Computed values

We ran PET-MAD-S 1.6 (machine-learned potential) on AuCu3-type In3Y [Pm-3m] and found that its formation energy from the elements is -0.54 eV per atom. We ran PBEsol on CuAgZn4In2Se8 [Amm2] and found that its average distance d_avg from Ag to the 4 nearest atoms is 2.567 angstrom. When ordered In0.2Ga0.8As [Imm2] is calculated with PET-OMat-S (machine-learned potential), the volume per atom is 24.9 Å^3/atom. We ran PBE+D3 on argutite (germanium dioxide) and found that its calculated widest band gap in the vicinity of the Fermi level is 1.875 eV and its calculated energy separation between the highest filled and lowest empty states is 1.875 eV. When it is measured, the band gap is 4.68 eV (rutile). When the (110) face of AlN (aluminum nitride) [Fm-3m] (film 12.9 angstroms in thickness) is calculated with PBE, the E_vac − E_CBM is 3.41 eV. In experiments on AlN (wurtzite, P63mc), the electron affinity is 1.9 eV (298 K). We ran PBE+D3(BJ) on AlGaO3(11-20) [R3c] (film 9.8 angstroms in thickness) and found that its calculated band-gap energy is 2.32 eV. Experiment gives AlGaO3 (alloy, R-3c) a band gap of 6.45 eV (film, XPS energy-loss onset). When AuSbTe2 [R3m] is calculated with PET-OMAD-S (machine-learned potential), the formation energy from the elements is -0.08 eV per atom. We ran PBEsol on a Hg dopant on an Al site (Hg_Al) in AlAuTe2 [R3m] (substitution level 1/7) and found that its unit-cell parameter a is 4.441 angstrom, its unit-cell edge length c is 21.31 angstrom, its mean dopant–neighbour distance over the 4 closest atoms is 2.893 angstrom and its ΔV_atom/V_atom is 0.561 %. When CuZn2GaS4 [I-42m] is calculated with PBEsol, the formation energy from the elements is -0.71 eV per atom. We ran LDA on a neutral Se vacancy (site 2 of 2) in Mo2S2TeSe [P3m1] (36-atom cell, from the pure elements) (remark: doubtful: it includes the strain energy of another functional's geometry) and found that its formation enthalpy is 3.24 eV. When Mg3S3SeZn [Cm] is calculated with PBE, the calculated band-gap energy is 2.52 eV. When La2IrAgSb2 [R3m] is calculated with PBE, the volume per atom is 28.0 Å^3/atom. We ran PBE0 on a Sb dopant on a Ge site (Sb_Ge) in GeO8Si2Sn [C2] (substitution level 1/4) (remark: doubtful) and found that its calculated widest band gap in the vicinity of the Fermi level is 2.709 eV. When an ultrathin sheet of MoS4Ta [C2/m] (1 layer thick) is calculated with LDA, the average DOS within approximately ±0.2 eV of the Fermi level is 0.463 states/eV per atom. We ran optB88-vdW on Bi substituting for Se in TaSe2 [P63/mmc] (1 in 16) (remark: doubtful: it includes the strain energy of another functional's geometry) and found that its substitutional energy is 2.07 eV. When an ultrathin sheet of Se4TaW [C2/m] (2-layer) is calculated with PBE+D3(BJ), the cleavage energy is 0.62 J/m^2. We ran r²SCAN on C4Si3Ta(11-20) [P3m1] (film 6.3 angstroms in thickness) and found that its ionization energy is 4.70 eV. We ran LDA on an ultrathin sheet of CoCl2 (cobalt chloride) [P-3m1] (2-layer) and found that its magnetization M is 1.00 μB per atom. We ran vdW-DF-cx on a Sb dopant on a S site (Sb_S) in a sheet of ordered InSe0.5S0.5 (Sb doping level: 25%) and found that its calculated widest band gap in the vicinity of the Fermi level is 1.233 eV and its calculated energy separation between the highest filled and lowest empty states is 0.000 eV. When rock salt magnesium selenide(110) [Fm-3m] (film 3.9 angstroms in thickness) is calculated with PBEsol (remark: doubtful: it includes the strain energy of another functional's geometry), the E_surf is 0.72 J/m^2. We ran PET-OMat-S (machine-learned potential) on zinc blende Si0.5Ge0.5 [F-43m] and found that its Debye temperature from elastic constants is 438.8 K. We ran TPSS on a neutral vacant Rh site (Va_Rh) in RhRu [R-3m] (32-atom simulation cell, Ru-rich chemical potentials) (remark: doubtful: it includes the strain energy of another functional's geometry) and found that its formation enthalpy is 3.13 eV. We ran PBEsol on the (010) surface of LiAsSe2 [Cc] (8.1 Å film) and found that its ionization energy is 5.32 eV. When a neutral vacant O site (Va_O) (next to 1 Sn) in K2SnO3 (potassium stannate) [Pnma] (simulation box of 24 atoms) is calculated with PBEsol, the mean radial shift ⟨Δr⟩ of the defect's first neighbours (negative if inward) is -0.214 angstrom and the largest displacement magnitude among host-lattice atoms is 0.229 angstrom. When ordered Si0.5Sn0.5 [P3m1] is calculated with LDA (remark: doubtful), the average DOS within approximately ±0.4 eV of the Fermi level is 0.118 states/eV per atom. We ran LDA on Al2InP3 [P3m1] and found that its calculated widest band gap in the vicinity of the Fermi level is 1.201 eV and its calculated energy separation between the highest filled and lowest empty states is 1.201 eV. When F6InSc [R-3] is calculated with PBEsol (remark: doubtful), the volume per atom is 16.2 Å^3/atom. When a (10-10)-cut slab of ZnSe (zinc selenide) (with a thickness of about 10 Å) is calculated with PBEsol, the unit-cell parameter a is 3.974 angstrom, the b-axis lattice constant is 6.530 angstrom, the nearest-neighbor distance averaged over all atoms is 2.390 angstrom and the out-of-plane distance between the outermost atoms is 8.460 angstrom. We ran vdW-DF-cx on InN3Sc2(110) [I4/mmm] (film 4.5 angstroms in thickness) (remark: doubtful: it includes the strain energy of another functional's geometry) and found that its E_surf is 1.24 J/m^2. We ran r²SCAN on a neutral vacant As site (Va_As) (5-fold site) in TaAs2 (tantalum diarsenide) [C2/m] (36-atom simulation cell, As-rich chemical potentials) and found that its formation enthalpy is 3.05 eV. We ran HSE06@PBE on ReSTe [I-4m2] and found that its calculated widest band gap in the vicinity of the Fermi level is 0.651 eV and its calculated energy separation between the highest filled and lowest empty states is 0.651 eV. We ran PBEsol on Au3Cd2(001) [C2/m] (film 14.2 angstroms in thickness) and found that its E_surf is 0.96 J/m^2.